When ilmenite-type sodium bismuthate(V) (at the r²SCAN equilibrium geometry) is calculated with r2SCANh, the calculated bandgap energy is 2.46 eV. When it is measured, the band gap is 2.6 eV.